Computed values

Q: What does rev-vdW-DF2 give for AsF₅ in P6₃/mmc?
A: The volume is 15.2 Å³/atom.
Experimentally, AsF5 (P63/mmc) has a volume of 15.42 Å³/atom (diffraction).